First-principles data

## Y2RhAg [Fm-3m]
DFT-PBEsol results
mass per unit volume: 7.67 g/cm^3
total density of states (TDOS) at EF: 0.63 per eV per atom

## tetragonal BeGa₂O₄(123) surface [I4̄]
DFT-r2SCAN results
remark: may be polar
surface energy: 1.20 J/m^2

## tetragonal CuN₃ (copper(I) azide) [I4₁/amd]
HSE06+D3 results
calculated minimum direct energy gap: 2.71 eV
mass per unit volume: 3.33 g/cm^3
energy above the convex hull of competing phases: 698 meV/atom
lab value: CuN3 (I41/a): band gap = 4.17 eV; CuN3 (tetragonal, I41/a): density = 3.26 g/cm³ (298 K)

## LuTa2N2 [R-3m]
DFT-r2SCAN results
calculated VBM–CBM gap: 0.00 eV

## rhombohedral InGa₃O₆ [R3], carriers: electrons
PBEsol, with the gap widened to HSE06's results
ion-clamped dielectric constant (Eg increased to the HSE06 value): 4.1
static relative permittivity εr with the bandgap opened to match HSE06: 14.7

## triclinic Bi₂₅FeO₃₉(010) surface [P1]
r²SCAN+U results
surface energy: 0.48 J/m^2

## AlB2-type hafnium diboride [P6/mmm]
DFT-r2SCAN results
phonon-limited resistivity at 300 K along the most conductive direction (r2SCAN): 4.79 μΩ-cm
resistivity anisotropy ρ_max/ρ_min (r2SCAN): 1.22
Ziman resistivity ρe-ph at T = 77 K (r²SCAN): 0.42 μΩ-cm
r2SCAN relative temperature coefficient of the electron-phonon resistivity, d(ln ρ)/dT, at 300 K: 0.500 % per K
r2SCAN Drude scattering time τ at 300 K: 41.3 fs
r2SCAN plasma frequency: 4.82 eV

## monoclinic Sn₅S₆ [C2/m]
Meep, on r²SCAN+rVV10 results
image contrast of the mask's dense lines: 93.4 %
mask's best-focus shift between two pitches: 11.3 nm

## orthorhombic Cd₂AsI [Pbam]
HSE06+D3 results
formation energy per atom: -0.29 eV per atom

## L12 TaIr3 [Pm-3m], spin-orbit: if heavy
the bands' velocities (r²SCAN, with PBEsol's spin-orbit correction) results
r2SCAN plasma energy including any spin-orbit correction: 5.07 eV

## orthorhombic Pt₂Te(010) surface [Cmcm]
r²SCAN+D4 results
surface energy: 0.25 J/m^2

## tetragonal Sc₄MgRu₅ [P4/mmm]
DFT-r2SCAN results
formation energy per atom: -0.39 eV per atom

## rhombohedral GeAs₄ [R3̄m]
rev-vdW-DF2 results
magnetization M: 0.00 Bohr magnetons per atom

## Nb5Ga2Si [I4/mcm]
DFT-PBEsol results
magnetization M: 0.00 Bohr magnetons per atom

## orthorhombic Be₂Ge₃O₈ [Pmn2₁]
DFT-r2SCAN results
shear modulus: 133 GPa
Young's modulus: 332 GPa

## rhombohedral HoBO₃ [R3̄c]
r²SCAN, quasi-harmonic to first order results
αV/3 at 300 K (r2SCAN): 2.7 ppm/K
mean linear CTE (300–1000 K, r2SCAN): 3.7 ppm/K
thermodynamic Gruneisen parameter γth at T = 300 K from the r2SCAN meta-GGA: 0.51
r2SCAN thermal pressure coefficient at 300 K: 1.19 MPa/K

## triclinic Tl₈Cd₃Zn₉Te₁₆ [P1]
DFT-r2SCAN results
formation energy per atom: -0.46 eV per atom

## cubic ScHfOsIr [F4̄3m]
DFT-r2SCAN results
line resistivity at 8 nm linewidth and 300 K (square cross-section, r2SCAN): 47.7 μΩ-cm

## monoclinic Li₃BaYMg₂Sb₄ [P2₁/m]
DFT-r2SCAN results
mass per unit volume: 4.43 g/cm^3
atomisation energy per atom: 3.17 eV per atom

## Gd2CoOsB4 [P21/m]
DFT-r2SCAN results
compression modulus: 170 GPa

## rhombohedral RbTlS₂ [R3̄m]
DFT-HSE06 results
calculated minimum direct energy gap: 1.77 eV

## tetragonal YZr₂N₃(110) surface [I4/mmm]
DFT-r2SCAN results
vacuum work function: 1.94 eV

## tetragonal BaCa₂LaIr [P4/mmm]
r²SCAN, from the optical spectrum results
free-carrier plasma frequency ωp: 2.56 eV

## Ni4TaNb4Sb3O24 [P-1]
Meep, on r²SCAN+U with the gap of HSE06 results
polarization contrast ratio of the wire grid at a wavelength of 193 nm: 45.6 dB
wire grid polariser transmission at 193 nm: 27 %

## hexagonal YScO₃ (yttrium scandate) [P6₃cm], temperature: 300
DFT-r2SCAN results
κL along the highest-κ direction at 300 K (r2SCAN, BTE): 11.85 W/mK
mean κ_lat at 300 K with no phonon–isotope scattering (r2SCAN phonon BTE): 11.68 W/mK
four-phonon contribution to the total scattering rate of heat-carrying phonons at 300 K (BTE, r2SCAN): 3.3 %
Λ50 at 300 K (phonon BTE, r2SCAN): 68.9 nm
κL along a at 300 K (BTE, r2SCAN): 11.85 W/mK
κph(300 K) parallel to b from the Peierls–Boltzmann equation at the r²SCAN level: 11.85 W/mK
lab value: YScO3 (cubic sesquioxide, Ia-3): thermal conductivity = 4.1 W/(m K) (single crystal, undoped)

## cubic BeCl₂ (beryllium chloride) [Pa3̄]
PBE0 results
static relative permittivity: 3.8

## Zn3InO4 [I-42m], spin-orbit: if heavy
r²SCAN with the coupling to phonons results
Sommerfeld coefficient γ (r2SCAN, SOC-corrected where applicable): 3.53 mJ/(mol K²)

## tetragonal AgCuHgSiTe₄ [I4̄], temperature: 600, bands: hse06, carriers: holes, doping: 19
AMSET without the carriers' screening of phonons (r²SCAN's bands fitted to HSE06's, with spin-orbit coupling) results
hole mobility at 600 K (AMSET): 43 cm² V⁻¹ s⁻¹
second-best-axis μp at 600 K computed with AMSET: 40 cm² V⁻¹ s⁻¹
ratio of POP to total scattering rate for holes in the pristine crystal at T = 600 K: 94 %
intrinsic hole–polar-phonon scattering rate at 600 K: 80.0 per ps
AMSET-calculated mobility at 600 K for a hole concentration of 10¹⁹ cm⁻³: 37 cm² V⁻¹ s⁻¹
AMSET-predicted p-type electrical conductivity at a carrier density of 10¹⁹ cm⁻³ and T = 600 K: 60 S/cm

## orthorhombic Hf₃S₄ [Cmmm]
DFT-r2SCAN results
formation energy per atom: -1.66 eV per atom

## tetragonal Nb₂MoGe₂ [P4/mbm]
DFT-r2SCAN results
magnetization M: 0.00 Bohr magnetons per atom

## rhombohedral ScMoC₂(101̄7) surface [R3̄m]
DFT-r2SCAN results
remark: perhaps lowered by a distortion
surface energy: 1.95 J/m^2

## ReCoB [Pnma], no spin
DFT-r2SCAN results
mean atomic volume: 9.8 Å³ per atom
lab value: ReCoB (Pnma): volume = 9.94 Å³/atom (diffraction)